Calculated properties

DFT-LDA run on ScGe2GaTe5 [No. 156] finished: average volume per atom = 26 Å³/atom
DFT (PBEsol) run on TiMo3Co8 [P-4m2], +1% biaxial strain in the (001) plane finished: strain along the (001) plane normal = -0.898 %
PBEsol+SOC run on GaInS2, two-dimensional (2D) nanosheet, cell parameters taken from InGaSe2 (remark: doubtful) finished: ionization energy = 6.2 eV
PET-OMAD-S (machine-learned potential) run on bcc sodium finished: modulus of rigidity (Hill average) = 2.15 GPa, polycrystalline Young's modulus (Hill) = 5.93 GPa, single-crystal elastic constant C11 = 8.31 GPa, single-crystal elastic constant C12 = 7.85 GPa, single-crystal elastic constant C44 = 6.13 GPa, VRH Poisson's ratio = 0.377 [experimental value: shear modulus 2.52 GPa (bcc), Young's modulus 6.79 GPa (bcc), C11 7.41 GPa (300 K), C12 6.3 GPa (single crystal, 298 K), C44 4.19 GPa (cubic, single crystal, 299 K), Poisson's ratio 0.315 (bcc, 90 K)]
r2SCAN meta-GGA run on Mn2Y2O7 [No. 227], ferromagnetic order finished: highest spin moment of any atom = 2.697 Bohr magnetons
DFT-LDA run on AlTa2C3 [Cmcm] finished: formation energy from the elements = -0.4 eV/atom
DFT-LDA run on hafnium diselenide, two-dimensional (2D) nanosheet, uniaxial ΔL/L_0 = +1.6% along the in-plane direction orthogonal to a shortest lattice vector finished: EA = 5.2 eV
DFT (PBEsol) run on zirconium nitride [No. 194] (remark: doubtful) finished: mean Fermi velocity ⟨v_F⟩ = 5.869 10⁵ m/s
DFT (PBEsol) run on Al4GaP5 [No. 44], under 0.5 GPa pressure (remark: doubtful) finished: electron effective mass m* = 0.32 mₑ
DFT (PBEsol) run on NiMn [No. 166] (remark: doubtful) finished: crystallographic density D_x = 9.170 g/cm3, mean nearest-neighbour (NN) spacing = 2.421 Å, unit-cell parameter a = 2.421 Å, c-axis lattice parameter = 12.16 Å, average distance from the Mn site to its 12 nearest neighbors = 2.442 Å
PET-OMAD-S (machine-learned potential) run on GaYN2 [No. 156] finished: incompressibility = 127 GPa
DFT (PBEsol) run on Hf2S3O [No. 4] finished: computed minimum direct band gap = 1.583 eV
HSE06@PBE run on Y2GeSiO7 [No. 8], (010)-plane biaxial strain: -0.75% finished: computed band-gap energy = 6.2 eV
LDA+U run on wolframite-type nickel tungstate, ferromagnetic order finished: highest spin moment of any atom = 1.756 Bohr magnetons [experimental value: NiWO4 (P2/c): ordered moment 2.25 μB (single crystal, for Ni, single-crystal neutron diffraction)]
AM05 run on MoW [No. 146], (10-10)-plane biaxial strain: -2.4% finished: computed band-gap energy = 0.0 eV
DFT (PBEsol) run on K2ZrMoO6 [P4/mmm], at 8 GPa finished: DOS within ~0.2 eV of E_F = 0.117 states/eV per atom